First-principles data

| compound | space group | system | experimental value | method | remark | result |
|---|---|---|---|---|---|---|
| Mo$_4$Rh$_8$Co$_3$Ir | Cm | - | - | BEEF-vdW | - | density of states within about 0.4 eV of the Fermi level 0.829 states/eV per atom; spin polarisation near the Fermi level -1.46 %; largest spin moment on one atom 1.115 μB |
| SnSi7C2 | Cm | +0.8% biaxial strain in the (001) plane | - | DFT-PBEsol | - | calculated band gap 0.00 eV |
| PdZnO$_2$ | R$\bar{3}$m | shear strain of +5.4% between the [1$\bar{1}$00] and [0001] directions | - | SCAN+rVV10 | - | density of states within about 0.2 eV of the Fermi level 0.660 states/eV per atom; mean Fermi velocity 3.802 10⁵ m/s |
| Na$_2$PdO$_3$ | C2/m | - | - | GW (G0W0@PBEsol) | - | calculated smallest direct gap 2.562 eV |
| Ca$_4$BiS$_2$Cl | I4/mmm | - | - | DFT-r2SCAN | - | elastic constant C13 17.98 GPa; elastic constant C33 92.62 GPa; elastic constant C44 24.31 GPa; Poisson's ratio (Hill average) 0.227; longitudinal speed of sound in a polycrystal 4.852 km/s; transverse speed of sound in a polycrystal 2.885 km/s |
| Mn$_6$NO | R$\bar{3}$ | - | - | DFT-PBEsol | not the ground state; doubtful | density of states within about 0.2 eV of the Fermi level 1.451 states/eV per atom; shear modulus (Hill average) 104.8 GPa; Young's modulus (Hill average) 281.3 GPa; elastic constant C11 475.2 GPa; elastic constant C12 200.5 GPa; elastic constant C13 231.4 GPa |
| wolframite nickel tungstate | - | - | - | WC | doubtful | hole mass (harmonic mean over directions) 2.319 m_e |
| YbFe$_2$O$_4$ | R$\bar{3}$m | - | - | DFT-HSE06 | 4f moments left out | net magnetic moment 1.43 μB per atom |
| LuNbSe$_4$ | C2/c | - | - | DFT-HSE06 | - | calculated smallest direct gap 0.673 eV |
| ReMo$_2$Te$_6$ | C2/m | - | - | DFT-r2SCAN | - | density of states within about 0.2 eV of the Fermi level 0.564 states/eV per atom |
| wurtzite CdTe | P63mc | +1.5% shear strain between [0001] and [11-20] | CdTe (P63mc): band gap = 1.47 eV (film, UV-Vis absorption) | r²SCANh | - | calculated band gap 1.68 eV |
| Hf$_2$CoIr$_2$NiAl$_2$ | P$\bar{4}$m2 | - | - | DFT (LDA) | - | net magnetic moment 0.10 μB per atom |